Calculated properties

- hexagonal InN (indium(III) nitride) in P-6m2: GGA-PBE mass per unit volume 7.877 g/cm3, mean nearest-neighbour (NN) spacing 2.391 Å, lattice parameter a 3.262 Å, cell parameter along the c axis 2.947 Å, smallest separation between any indium atom and another atom 2.391 Å [observed: InN (P63mc): density 6.81 g/cm³ (298 K)]
- rhombohedral ZrAl2SrO6 in R32: HSE theoretical smallest valence-to-conduction band gap at the same k-point 5.156 eV
- wurtzite AlN in P63mc, +3.38% shear strain between [1-100] and [0001]: GGA-PBEsol theoretical smallest valence-to-conduction band gap at the same k-point 4.056 eV [observed: unstrained AlN (wurtzite, P63mc): band gap 6.2 eV (298 K)]
- B1 rubidium bromide: GGA-PBEsol volume per atom 40.4 A^3/atom [observed: volume 40.65 Å³/atom (diffraction)]
- Mg2CdZn2Se5 in R3m: MACE-MPA-0 (machine-learned potential) E_form -0.90 eV/atom
- MoW2S3Se3, sheet: GGA-PBE (remark: doubtful) E_vac − E_VBM 5.57 eV
- B-phase vanadium(IV) oxide: LDA net magnetization 0.33 Bohr magnetons per atom
- hexagonal WNbS4 in P-6m2: rev-vdW-DF2 mass per unit volume 6.035 g/cm3, mean nearest-neighbour (NN) spacing 2.445 Å, lattice parameter a 3.244 Å, cell parameter along the c axis 12.23 Å, average distance from the S site to its 3 nearest neighbors 2.445 Å
- trigonal WMoScCsO8 in P3m1: HSEsol theoretical smallest valence-to-conduction band gap at the same k-point 5.300 eV
- Ag6CS in P-6m2: PET-OMAD-S (machine-learned potential) E_form 0.68 eV/atom
- monoclinic ZnHg2Be in P21, -0.5% [001] uniaxial strain: GGA-PBEsol distance from beryllium to the furthest atom in its first coordination sphere 2.561 Å, mean transverse strain ε_trans 0.127 %
- monoclinic CrTaV2C4 in C2/m, using the V2TaMoC4 cell parameters: GGA-PBE net magnetization 0.16 Bohr magnetons per atom
- monoclinic VTaSe5 in Pm: PBE+D3(BJ) lattice parameter a 6.401 Å, cell length b 3.765 Å, cell parameter along the c axis 8.471 Å, mass per unit volume 5.407 g/cm3, mean nearest-neighbour (NN) spacing 2.315 Å, β angle of the conventional unit cell 109.5 deg
- trigonal Co7Ge2Si2 in P3m1: r²SCAN electronic density of states near the Fermi level (within about 0.4 eV) 0.795 states/eV per atom, spin polarisation in the vicinity of the Fermi level -42.80 %, largest local spin magnetic moment μ_spin 1.531 Bohr magnetons
- tetragonal AlRu2Ta in P4/mmm: r²SCAN electronic density of states near the Fermi level (within about 0.2 eV) 0.212 states/eV per atom, mean magnitude of the group velocity on the Fermi surface 4.810 10⁵ m/s
- γ-TiAl in P4/mmm: GGA-PBE volume per atom 16.2 A^3/atom
- GaSb (gallium(III) antimonide): GGA-PBEsol isotropic shear modulus μ (Hill approximation) 30.70 GPa, modulus of elasticity (Hill average) 76.81 GPa, second-order elastic constant C11 80.61 GPa, second-order elastic constant C12 36.79 GPa, second-order elastic constant C44 38.48 GPa, isotropic Poisson ratio (VRH) 0.251 [observed: shear modulus 34.2 GPa (isotropic average of measured elastic constants), Young's modulus 76 GPa (sphalerite), C11 88.4 GPa (at 298 K, from ultrasonic wave velocities), C12 40.4 GPa (single crystal, 298 K, adiabatic), C44 43.16 GPa (single crystal, 298 K), Poisson's ratio 0.248 (isotropic average of measured elastic constants)]
- tetragonal Ti2SnPb3O9 in P4/mmm: r²SCAN E_form -2.19 eV/atom
- ZnO (zinc(II) oxide): GGA-PBEsol incompressibility 146 GPa [observed: bulk modulus 143.5 GPa (zincite, single crystal, 298 K, adiabatic)]
- monoclinic Ni3Co2Si10 in C2/m: GGA-PBE E_form -0.43 eV/atom
- orthorhombic Zn3Mg2Te5 in Imm2: PW91 theoretical smallest valence-to-conduction band gap at the same k-point 1.659 eV
- delafossite silver indium oxide: PET-OMat-S (machine-learned potential) second-order elastic constant C44 9.84 GPa
- trigonal Be2CaAs2 in P-3m1, +2% [0001] uniaxial strain: HSE06@PBE theoretical energy band gap 1.41 eV
- monoclinic Ni2RuCo in C2/m: GGA-PBEsol electronic density of states near the Fermi level (within about 0.2 eV) 1.563 states/eV per atom, mean magnitude of the group velocity on the Fermi surface 2.390 10⁵ m/s, spin polarisation in the vicinity of the Fermi level -13.72 %, largest local spin magnetic moment μ_spin 1.301 Bohr magnetons
- hexagonal BiMg3PAs2 in P-6m2, at 1.5 GPa: GGA-PBEsol lowest zone-center optical phonon frequency (negative if imaginary) -38.84 cm^-1
- Mg4GdCu in Cmmm: PBE+U E_form -0.11 eV/atom
- trigonal Zn8S7Se in P3m1, at 5 GPa: GGA-PBEsol conduction-band effective mass 0.17 m_0
- SnSiSe4 in C2, -0.5% biaxial strain in the (001) plane: HSE06@PBE theoretical energy band gap 1.80 eV
- orthorhombic WTa2CN2 in Amm2, (100) plane strained biaxially by +1.6%: GGA-PBEsol electronic density of states near the Fermi level (within about 0.2 eV) 0.063 states/eV per atom, strain energy 13.65 meV per atom, average in-plane stress (tensile positive) 12.70 GPa
- rhombohedral GaIn4As2Sb3 in R3m, (001) plane strained biaxially by +2%: GGA-PBE perpendicular strain ε⊥ along the (001) normal -1.154 %
- cristobalite-type boron arsenate: MACE-MPA-0 (machine-learned potential) second-order elastic constant C44 48.57 GPa, isotropic Poisson ratio (VRH) 0.159, polycrystalline longitudinal sound velocity 5.491 km s⁻¹, polycrystalline shear wave velocity 3.497 km s⁻¹, Debye temperature derived from elastic moduli 495.4 K
- monoclinic Al2Ga2GeO8 in C2/m, at 6 GPa: PET-OMAD-S (machine-learned potential) volume per atom 9.9 A^3/atom